Computed values

LDA predicts that GaInNAs (Pmn21) has a volume per atom of 18 Å³/atom.

r²SCAN gives tetragonal AgScI₄ (silver scandium iodide) (#82) (at 3 GPa) a volume per atom of 35 Å³/atom.

GGA-PBEsol predicts that tetragonal CuNb₂Sb₃ (copper niobium antimonide) (#115) (-0.75% [001] uniaxial strain) has a volume per atom of 19 Å³/atom.

r²SCAN+D3(BJ)-ATM gives ZnAl₂O₄ spinel (#227) (-3% equibiaxial strain in (110)) a volume per atom of 9 Å³/atom. When unstrained ZnAl2O4 (Fd-3m) is measured, the volume is 9.44 Å³/atom (diffraction).

PET-MAD-S 1.6 (machine-learned potential) predicts that rhombohedral BeHg₂Zn₂Te₅ (beryllium mercury zinc telluride) (#160) has a volume per atom of 30 Å³/atom.

BLYP predicts that tetragonal Ag₆TaNbS₈ (silver tantalum niobium sulfide) (#115) has a volume per atom of 32 Å³/atom.

MACE-MPA-0 (machine-learned potential) gives cubic intermetallic CaMgAg₄ (#216) a volume per atom of 21 Å³/atom.

HSE gives TaAu (P4/nmm) a volume per atom of 18 Å³/atom.

PET-OMat-S (machine-learned potential) gives rhombohedral intermetallic Ti₂CuAl₃ (#166) a volume per atom of 15 Å³/atom.

SevenNet-0 (machine-learned potential) predicts that NbS (P-6m2) has a volume per atom of 16 Å³/atom. When it is measured, the volume is 15.55 Å³/atom (diffraction).

HSEsol predicts that rhombohedral Sn₂Ge₂SSe₃ (#160) has a volume per atom of 24 Å³/atom.

GGA-PBEsol gives rhombohedral intermetallic AlPt₂Zn₂Ga₂ (#166) a volume per atom of 15 Å³/atom.

r²SCAN-L predicts that Hf4IrAu (P4/mmm) (+2% uniaxial strain along [001]) has a volume per atom of 20 Å³/atom.

r²SCAN+D3(BJ) predicts that Mo3S3Se2Te (Cm) (+0.75% biaxial strain in the (001) plane) has a volume per atom of 20 Å³/atom.

r²SCAN gives Heusler Co2MnSb (Fm-3m) (at 6 GPa) a volume per atom of 13 Å³/atom.

SevenNet-l3i5 (machine-learned potential) gives orthorhombic IrRuO₄ (iridium ruthenium oxide) (#65) (1:1 superlattice) a volume per atom of 11 Å³/atom.

GGA-PBEsol gives ZrAl3-type Pd₃In (#139) (-2% equibiaxial strain in (100)) a volume per atom of 15 Å³/atom.

r²SCAN gives rhombohedral PbRuF₆ (lead ruthenium fluoride) (#148) a volume per atom of 16 Å³/atom.

SOGGA11 gives Ti3Cu2 (I4/mmm) (at 4 GPa) a volume per atom of 15 Å³/atom.

GGA-PBEsol gives MgCuSn (F-43m) a volume per atom of 19 Å³/atom. Experiment gives it a volume of 20.09 Å³/atom (diffraction).

LDA predicts that orthorhombic GaAl₂P₃ (gallium aluminum phosphide) (#21) has a volume per atom of 20 Å³/atom.

HSE06+D3(BJ) gives SbP (P-3m1) a volume per atom of 24 Å³/atom.

PET-OMAD-S (machine-learned potential) gives SnGeS4 (I-4) (+3% biaxial strain in the (100) plane) a volume per atom of 27 Å³/atom.

rigid-ion Morse (force field) gives rhombohedral BaTiO₃ (barium titanium oxide) (#148) a volume per atom of 15 Å³/atom. When BaTiO3 (R3m) is measured, the volume is 12.84 Å³/atom (diffraction).